Simulation summary

Crystal, Symmetry, System, Method, Remark, Ionization potential [eV], experiment
In2GaP3, P3m1, "(11-20) surface, 4.1 Å film", PBE+D3, -, 5.4, -
cubic magnesium phosphide (Mg3P2), #224, "(111) surface, 10.4 Å thick layer", DFT-r2SCAN, -, 4.3, -
monoclinic NaHS, #11, "(110) surface, 8.7 Å thick layer", DFT (LDA), -, 5.2, -
monoclinic silver bismuth oxide (AgBiO2), #12, "(010) surface, 5.3 Å thick layer", DFT-HSE06, -, 5.3, -
cubic Ge, #206, "(110) surface, H-capped slab of thickness 7.4 Å", DFT-PBEsol, -, 4.5, -
aluminum oxide (Al2O3), -, "(100) film, approx. thickness 12 Å, Sc instead of the outermost Al", AM05, -, 6.5, -
monoclinic Al4N3F3, #5, "(100) surface, 16.4 Å thick layer", DFT-PBEsol, -, 4.8, -
monoclinic ordered In0.25Ga0.75N, #8, "(010) surface, 6.5 Å thick layer", DFT-PBEsol, -, 5.7, -
rhombohedral ordered InP0.5As0.5, #160, "(11-20) surface, 4.2 Å thick layer", DFT-r2SCAN, -, 5.4, -
monoclinic ordered BiSbSe0.5Te2.5, #8, "sheet, 1 monolayer", PBE+D3(BJ), doubtful, 5.1, -
trigonal ordered Hg0.5Zn0.5S, #156, "(11-20) surface, 4.0 Å thick layer", rev-vdW-DF2, -, 6.3, -
monoclinic InSe, #12, "sheet, 3L", HSE06@PBE, -, 5.8, -
rhombohedral B2O3, #167, "sheet, 4L", DFT (LDA), -, 7.4, -
Ta3N5, Cmcm, "(001) surface, 10.3 Å film", DFT-r2SCAN, -, 5.0, "Ta3N5 (orthorhombic, Cmcm): ionisation energy = 6.2 eV (nanostructure, UPS)"
InSb3Se3Te3, -, "neutral Te_Se (site 2 of 3) in a sheet, periodic cell with 20 atoms", DFT-PBEsol, -, 5.2, -
rhombohedral ordered ZnSe0.2Te0.8, #160, "(11-20) surface, 8.5 Å thick layer", DFT-HSE06, -, 5.8, -
CrCl3, -, sheet, DFT-PBEsol, -, 6.5, -
tetragonal yttrium lutetium nitride (YLuN2), #123, "(110) surface, 7.1 Å thick layer", LAK, -, 3.4, -
monoclinic ordered Cs0.5Na1.5O, #12, "(100) surface, 13.4 Å thick layer", DFT-PBEsol, -, 2.8, -
tetragonal barium tin fluoride (BaSnF4), #129, "sheet, 1 monolayer", PBE0@PBE, -, 6.7, -
2H-WTe2, -, "sheet, 3L", DFT-PBE, -, 4.6, -
rock-salt BaS, #225, "(110) surface, 9.1 Å thick layer", DFT-r2SCAN, -, 4.1, "BaS (cubic, Fm-3m): ionisation energy = 4.9 eV (298 K, photoelectric threshold)"
Cd2PCl, R3m, "(11-20) surface, 8.6 Å film", WC, -, 5.3, -
monoclinic ordered BiSbSe1.5Te1.5, #8, "sheet, 1 monolayer", PBE+D3, doubtful, 5.6, -